beta-Si3N4, uniaxially strained by -0.8% along [0001]
functional: PET-OMat-S (machine-learned potential)
volume: 10.6 Å³/atom
experiment: unstrained Si3N4 (P63/m): volume 10.39 Å³/atom (200 K, diffraction)

Fe1 Ir1 N4 (P2_12_12, no. 18)
functional: DFT (r2SCAN)
density of states within about 0.4 eV of the Fermi level: 0.305 states/eV per atom

C2 Hf2 Ta1 (R-3m, no. 166), lattice fixed to that of TaV2C2
functional: r2SCAN+rVV10
theoretical band gap: 0.00 eV

As1 Cu3 S1 Se3 (Cm, no. 8)
functional: PET-OMat-S (machine-learned potential)
lowest optical phonon at the zone centre (negative if imaginary): 65.85 cm⁻¹

C2 N2 Nb3 V1 (P3m1, no. 156)
functional: hybrid DFT (HSE06)
volume: 10.4 Å³/atom

BaAg2GeSi (I4mm)
functional: DFT (r2SCAN)
volume: 22.3 Å³/atom

La3 Lu1 O9 Sc2 (P3m1, no. 156), ε_biax = -2% in the (0001) plane
functional: SevenNet-0 (machine-learned potential)
energy relative to the unstrained cell: 8.122 meV/atom
mean in-plane stress, positive in tension: -4.690 GPa

Hg2GeSiP4 (I-4)
functional: DFT (r2SCAN)
energy of formation: -0.06 eV/atom

Ge4 Se1 Te3 (Pm, no. 6), uniaxially strained by +1.6% along [100]
functional: rev-vdW-DF2
remark: doubtful: the gap is so narrow that the bands may be inverted
mean electron mass: 0.42 m_e

Mo1 S4 Se4 Sn3 (Pm, no. 6)
functional: SCAN+rVV10
density of states within about 0.4 eV of the Fermi level: 0.263 states/eV per atom

1T-VTe2, ferromagnetic order
functional: DFT-PBEsol
remark: doubtful: it includes the strain energy of another functional's geometry
energy of formation: -0.29 eV/atom

Cs2KHSe2O8 (C2/m)
functional: DFT (r2SCAN)
remark: doubtful
hole mass (harmonic mean over directions): 5.525 m_e

Al2 In1 Sb3 (Imm2, no. 44), shear strain of +2.25% between the [010] and [100] directions
functional: MACE-MPA-0 (machine-learned potential)
lowest optical phonon at the zone centre (negative if imaginary): 51.88 cm⁻¹

VFeGaC (P-3m1)
functional: MACE-MPA-0 (machine-learned potential)
elastic constant C44: 72.69 GPa
Poisson's ratio (Hill average): 0.311
longitudinal speed of sound in a polycrystal: 6.218 km/s
transverse speed of sound in a polycrystal: 3.258 km/s
elastic Debye temperature: 482.2 K

Pu1 Tl3 (Pm-3m, no. 221)
functional: DFT (LDA)
volume: 24.7 Å³/atom

ZnHg4S2Se3 (Imm2), on the lattice of CdHg4S2Se3
functional: hybrid DFT (HSE06)
theoretical smallest direct gap: 0.293 eV

C12H24N2Se2 (P-1, no. 2)
functional: evGW@r2SCAN
theoretical smallest direct gap: 4.704 eV

Pb1 Rb2 Sb2 (Ibam, no. 72)
functional: BEEF-vdW
remark: doubtful: the gap is so narrow that the bands may be inverted
hole mass (harmonic mean over directions): 1.007 m_e

CoSbS (P21/c)
functional: DFT (r2SCAN)
density of states within about 0.4 eV of the Fermi level: 0.185 states/eV per atom

C2 Cu1 N2 Se2 (P2_1/c, no. 14), lattice fixed to that of C2HgN2Se2
functional: DFT (LDA)
net moment: 0.11 μB/atom

C5 Si4 W1 (P3m1, no. 156)
functional: PET-MAD-S 1.6 (machine-learned potential)
energy of formation: -0.11 eV/atom

GeSiC (P-3m1), -3.6% biaxial strain in the (0001) plane, other dimensions held
functional: r2SCAN+rVV10
density of states within about 0.2 eV of the Fermi level: 0.156 states/eV per atom
energy relative to the unstrained cell: 46.05 meV/atom
mean in-plane stress, positive in tension: -14.78 GPa

ScNi2InN (P4/mmm)
functional: BEEF-vdW
energy of formation: -0.33 eV/atom

VMoPd8 (P4/m)
functional: BLYP
density of states within about 0.2 eV of the Fermi level: 0.898 states/eV per atom

Ge1 Nb1 Ta1 (P4/nmm, no. 129)
functional: DFT (r2SCAN)
remark: doubtful: two programs disagree under PBEsol
extinction coefficient at 589 nm: 2.563

Nb3WFe2 (P4/mmm), spins alternating (100) planes
functional: DFT (LDA)
density of states within about 0.4 eV of the Fermi level: 1.019 states/eV per atom
largest spin moment on one atom: 0.862 μB

Ga1 N4 Sc2 Y1 (Cm, no. 8), lattice fixed to that of YSc2InN4
functional: hybrid DFT (HSE06)
theoretical smallest direct gap: 2.487 eV

zincblende MgSe, shear strain of +1.12% between the [001] and [110] directions
functional: DFT (r2SCAN)
theoretical smallest direct gap: 3.298 eV
experiment: unstrained MgSe (zincblende, F-43m): band gap 4.0 eV

Ag1 Cr1 Li1 O4 (I-4, no. 82)
functional: PBEsol+DMFT
largest lasting moment of a d shell in the paramagnet: 0.000 μB
largest instantaneous moment of a d shell: 1.702 μB

Fe5Al3 (Cmmm)
functional: BEEF-vdW
remark: doubtful
energy of formation: -0.23 eV/atom

hexagonal Mn3Sn (P63/mmc), at 2 GPa
functional: hybrid DFT (HSE06)
volume: 17.9 Å³/atom
experiment: Mn3Sn (P63/mmc) at ambient pressure: volume 15.77 Å³/atom (diffraction)

Ba1 O3 Sr3 (Imm2, no. 44), ε_biax = +0.5% in the (001) plane
functional: DFT-PBEsol
volume: 27.1 Å³/atom